Computed values

- trigonal Ba2 Rh1 (P-3m1), neutral rhodium self-interstitial, 36 atoms/cell: GGA-PBEsol (remark: doubtful: the cells may differ in a second way, such as a distortion that only some of them made, so their differences needn't come from the stated change) N(E) within ~0.4 eV of E_F 0.670 states/eV per atom
- monoclinic Hf3 Ni1 Si3 (C2/m), germanium dopant on a silicon site (next to 7 Hf, 1 Ni and 1 Si), 1 out of 18: SCAN+rVV10 (remark: doubtful: it includes the strain energy of another functional's geometry) ΔE_sub 0.22 eV
- rhombohedral Ag1 Ba1 Pd1 Zn1(11-20) slab (R3m), 9.0 Å slab: HSE vacuum work function 3.08 eV
- orthorhombic Hg3 Mg1 Te4 (Pmn21), neutral vacant tellurium site (site 1 of 3), 32-atom supercell, referenced to the pure elements: optB88-vdW (remark: doubtful: it includes the strain energy of another functional's geometry) energy of formation 1.10 eV
- cubic Au3 Lu3 Sb4 (I-43d), hafnium dopant on a lutetium site, 1 out of 12: r²SCAN (remark: doubtful) ΔE_sub 2.05 eV
- CaTa4O11 (P6322), Hf substituting for Ta (site 2 of 2), 1 in 8: GGA-PBEsol (remark: doubtful: the moment doesn't fit the electron count, so bands are partly filled on this k-mesh) computed largest energy gap near the Fermi level 3.568 eV, computed electronic gap between occupied and empty levels 0.000 eV [experiment: undoped CaTa4O11 (P6322): band gap = 4.5 eV (optical transmission)]
- trigonal Ni1 Pt1(11-20) slab (P3m1), 8.0 Å slab: MGGAC N(E) within ~0.2 eV of E_F 0.699 states/eV per atom, electron spin polarization in an energy window around E_F -55.63 %, maximum site-projected spin moment 1.270 μ_B
- hexagonal O1 Sr1 Te1 Zn1(11-20) slab (P63mc), 10.4 Å slab: N12 computed band gap 2.28 eV
- monoclinic Au3 F8 (P21/c), oxygen dopant on a fluorine site (site 1 of 4), dopant: O, 6.25%: r²SCAN+D3(BJ) (remark: doubtful: two programs disagree under rVV10) cell parameter a 5.178 angstrom, cell length c 7.614 angstrom
- tetragonal Co4 Ga1 Mn1 V2 (I4mm): GGA-PBEsol (remark: doubtful: it relaxed to a cell whose proportions differ from the given one's by over 8%) N(E) within ~0.4 eV of E_F 0.861 states/eV per atom, electron spin polarization in an energy window around E_F 27.33 %, maximum site-projected spin moment 2.864 μ_B, alloy formation enthalpy from the I4/mmm parent compounds Mn3Co4Ga and V3Co4Ga -21.00 meV atom⁻¹
- orthorhombic Ga2 S1 Te2(100) slab (Imm2), 12.3 Å slab: DFT-LDA computed lowest direct band-gap energy E_dir 1.561 eV
- TiFe3Al2 (P4/mmm), neutral Al-on-Ti antisite, 24-atom cell: GGA-PBEsol N(E) within ~0.4 eV of E_F 1.070 states/eV per atom, electron spin polarization in an energy window around E_F -47.73 %, net spin magnetisation per cell 6.049 μ_B, maximum site-projected spin moment 0.878 μ_B
- monoclinic Al1 Ge2 O7 Y1 (C2), neutral oxygen self-interstitial, 33 atoms/cell: r²SCANh computed largest energy gap near the Fermi level 4.532 eV, computed electronic gap between occupied and empty levels 4.532 eV
- tetragonal Ag1 F6 Ta1 (P42/mcm), chlorine dopant on a fluorine site (site 1 of 2), 1 out of 24: HSE computed largest energy gap near the Fermi level 4.753 eV, computed electronic gap between occupied and empty levels 4.753 eV
- monoclinic Mo2 S7 Se3 W3 (Cm): r²SCAN+D3(BJ) harmonic mean of the directional hole effective masses 0.722 m_e
- triclinic As1 S5 Sc1 Y5 (P1): r²SCAN+SOC N(E) within ~0.4 eV of E_F 0.422 states/eV per atom, alloy formation enthalpy from the C2/m parent compounds Sc6AsS5 and Y6AsS5 11.83 meV atom⁻¹
- monoclinic Fr1 Te2 V1(001) slab (C2/c), 11.3 Å slab: r²SCAN surface energy 0.37 J/m^2
- Pt6Ge3Si (Amm2), (010) surface, 5.2 Å film: HSE (remark: doubtful: it includes the strain energy of another functional's geometry) surface energy 1.26 J/m^2
- cubic Al1 Pt2 (Fm-3m), copper dopant on a platinum site, 1 out of 16: r²SCAN+SOC (remark: doubtful: it includes the strain energy of another functional's geometry) ΔE_sub 1.09 eV
- tetragonal Al10 Co2 Ni1 Ti1 (I4/mmm): r²SCAN computed band gap 0.00 eV
- Sr4Te3 (R-3m), (10-11) surface, 11.9 Å film: HSE (remark: doubtful) vacuum work function 3.05 eV
- tetragonal Mo1 N2 W2 Zr1 (P4mm), boron dopant on a nitrogen site (next to 1 Mo and 5 W), dopant: B, 12.5%: GGA-PBEsol N(E) within ~0.4 eV of E_F 0.658 states/eV per atom
- MgSc2TaN4 (P2/m), neutral Sc vacancy (site 2 of 2), 32-atom cell, from the pure elements: r²SCAN+SOC energy of formation 5.22 eV
- Mo2 Se3 Te1, 2D form: r²SCAN (remark: doubtful) E_vac − E_VBM 5.64 eV
- CaInAlS4 (Cmcm), neutral In-on-Al antisite, 28-atom cell: DD-RSH-CAM computed largest energy gap near the Fermi level 3.224 eV, computed electronic gap between occupied and empty levels 3.224 eV
- Ba2PtPd (P21/m): SG4 formation energy -0.54 eV atom⁻¹
- MoRu3Al2 (P4/mmm), Ni substituting for Al, 1 in 8: AM05 N(E) within ~0.4 eV of E_F 0.748 states/eV per atom
- L12 TiPt3 (Pm-3m), (311) surface, 3.5 Å film: r²SCAN vacuum work function 4.77 eV [experiment: TiPt3 (Pm-3m): work function = 5.02 eV (single crystal, (111) face, ultraviolet photoelectron spectroscopy)]
- tetragonal In5 Sn3 (P4/mmm), silver dopant on an indium site (site 1 of 3), 1 out of 20: r²SCAN+SOC (remark: doubtful) N(E) within ~0.4 eV of E_F 0.439 states/eV per atom
- cubic Nb1 O3 Pb1 (Pm-3m), indium dopant on a lead site, dopant: In, 14.3%: r²SCAN cell parameter a 4.055 angstrom, average distance from the impurity site to the 12 nearest atoms 2.928 angstrom, relative change in mean atomic volume -0.224 %
- YNi4Zn8 (C2/m), neutral Zn-on-Ni antisite, 26-atom cell, from the pure elements: MACE-MPA-0 (machine-learned potential) energy of formation 0.31 eV
- AuGeP2 (I-42d): r²SCAN N(E) within ~0.4 eV of E_F 0.419 states/eV per atom